compound & space group & system & theory & remark & result & experimental value \\
\hline
LaPd$_{3}$Si & P4mm & - & MACE-MPA-0 (machine-learned potential) & - & wavenumber of the lowest-lying optical phonon at the Brillouin zone centre (negative if imaginary) 73.80 cm^-1 & - \\
HfCoNiSi$_{3}$ & R3m & (0001) in-plane biaxial strain of +0.5% & PET-OMAD-S (machine-learned potential) & - & wavenumber of the lowest-lying optical phonon at the Brillouin zone centre (negative if imaginary) 108.4 cm^-1 & - \\
ordered Sn$_{0.5}$Ge$_{0.25}$Si$_{0.25}$ & P3m1 & (11$\bar{2}$0) in-plane biaxial strain of +0.75% & GFN1-xTB (tight binding) & - & mean atomic volume 27.8 Å³ per atom & - \\
ZrGe & Cmcm & - & PBEsol & - & DOS near E$_{F}$ (about ±0.2 eV) 0.326 states/eV per atom; Fermi velocity averaged over the Fermi surface 4.366 10⁵ m/s; modulus of rigidity (Hill average) 74.33 GPa; Hill-averaged Young's modulus 188.5 GPa; Hill-averaged Poisson ratio 0.268; longitudinal sound velocity v$_{l}$ (polycrystalline) 5.618 km s⁻¹ & - \\
ordered Ga$_{0.5}$Al$_{0.5}$P & R3m & - & r2SCAN & - & mean atomic volume 20.4 Å³ per atom & - \\
CuAlC$_{4}$N$_{4}$ & P$\bar{4}$3m & - & MS1 & - & mean atomic volume 19.9 Å³ per atom & - \\
PNO & I2$_{1}$2$_{1}$2$_{1}$ & - & PBEsol+D3 & - & theoretical smallest direct gap 5.253 eV & - \\
Al$_{3}$PAs$_{2}$ & Imm2 & under 4 GPa pressure & MN12-SX & - & theoretical smallest direct gap 2.300 eV & - \\
Ba$_{2}$AuAs & R$\bar{3}$m & - & r2SCAN & - & mean atomic volume 37.9 Å³ per atom & - \\
SrCu$_{2}$Sn$_{2}$ & C2/m & +2% [001] uniaxial strain, lateral dimensions fixed & HSE06 & - & theoretical energy band gap 0.00 eV & - \\
ScPdGa$_{5}$ & P4/mmm & - & HISS & without LO-TO splitting & top zone-centre optical mode 254 cm^-1 & - \\
A15 Mo$_{3}$Al & - & - & MACE-MPA-0 (machine-learned potential) & - & ΔE$_{f}$ -0.24 eV/atom & - \\
ReAlSi & I4mm & - & SCAN & - & mean atomic volume 13.3 Å³ per atom & - \\
ZnLa2 & P4/mmm & - & r2SCAN+D3(BJ) & - & DOS near E$_{F}$ (about ±0.2 eV) 1.136 states/eV per atom & - \\
MgZnGeSe2S2 & C2 & - & WC & - & directional harmonic mean hole mass ⟨1/m$_{h}$*⟩⁻¹ 0.363 m0; energy relative to the composition-weighted average of MgZnGeS$_{4}$ and MgZnGeSe$_{4}$ in their I$\bar{4}$ forms 5.107 meV per atom & - \\
ordered In$_{0.5}$Ga$_{0.5}$As & Cm & - & r2SCAN & - & unit-cell parameter a 15.42 Å; unit-cell parameter b 4.147 Å; unit cell dimension c 7.207 Å; density 5.435 g/cm^3; average distance from each atom to its closest neighbor 2.506 Å; angle β between the conventional lattice vectors a and c 117.5 deg & - \\
RbMgCsF$_{4}$ & I4mm & lattice fixed to that of RbMgTlF$_{4}$ & HSE06+BSE & - & E$_{b}$ (lowest direct exciton) 1.198 eV; excitation energy of the lowest-lying bright excitonic state 7.658 eV; n at 589 nm including e–h interaction 1.583 & - \\
RbGaC$_{2}$O$_{6}$ & R$\bar{3}$ & - & HSE06 & - & C$_{33}$ 64.29 GPa; C$_{44}$ 17.82 GPa; Hill-averaged Poisson ratio 0.283; longitudinal sound velocity v$_{l}$ (polycrystalline) 5.337 km s⁻¹; S-wave velocity of the polycrystalline material 2.937 km s⁻¹; Debye temperature from elastic constants 416.4 K & - \\
La$_{2}$Pt$_{2}$Zn & C2/m & - & r2SCAN & - & mean atomic volume 22.8 Å³ per atom & - \\
WRu$_{2}$Ni & P4/mmm & under uniaxial strain of -2% in the [001] direction & HSE06 & without LO-TO splitting & top zone-centre optical mode 258 cm^-1 & - \\
HgTe (mercury telluride) & P3$_{2}$21 & - & PBEsol & - & mean atomic volume 29.8 Å³ per atom & HgTe (F-43m): volume 34.01 Å³/atom (diffraction) \\
LiAgGa$_{2}$Te$_{4}$ & I$\bar{4}$ & - & PBEsol & without LO-TO splitting & top zone-centre optical mode 328 cm^-1 & - \\
Ir$_{2}$RhAl$_{3}$ & Cmmm & - & r2SCAN+rVV10 & - & ΔE$_{f}$ -1.06 eV/atom & - \\
Sn$_{2}$Ge$_{3}$S$_{2}$Se$_{3}$ & R3m & - & PBEsol & doubtful: it relaxed to a cell whose proportions differ from the given one's by over 8%; without LO-TO splitting & top zone-centre optical mode 239 cm^-1 & - \\
RuCuBi$_{2}$O$_{6}$ & R3 & - & r2SCAN & not the ground state; doubtful: this method may have relaxed the cell to another structure than the given one & K$_{0}$ 102 GPa & - \\
Cd$_{2}$B & P$\bar{3}$m1 & - & LDA & - & DOS near E$_{F}$ (about ±0.2 eV) 0.283 states/eV per atom & - \\
K2AuCuTe2 & C2/m & - & PBEsol & - & ΔE$_{f}$ -0.55 eV/atom & - \\
ZnO (zinc oxide) & P4$_{2}$/mnm & under uniaxial strain of +2.4% in the [001] direction & HSE06 & - & theoretical energy band gap 2.40 eV & unstrained ZnO (phase not stated): band gap 3.37 eV (bulk literature value) \\
Ti4C2AsSe & P-6m2 & - & PBEsol & - & mean atomic volume 13.0 Å³ per atom & - \\
Si$_{5}$C$_{3}$ & Amm2 & - & PBEsol & - & mean atomic volume 12.2 Å³ per atom & - \\
In$_{5}$GaSe$_{3}$S$_{3}$ & P3m1 & (0001) in-plane biaxial strain of +1.5% & HSE06+D3(BJ) & - & theoretical energy band gap 1.06 eV & - \\
ThK2Br6 & P-31m & uniaxial [11-20] strain of +2%, laterally clamped & rVV10 & - & total energy per atom referenced to zero strain 0.952 meV per atom; uniaxial stress (+ tensile, − compressive) 0.388 GPa & - \\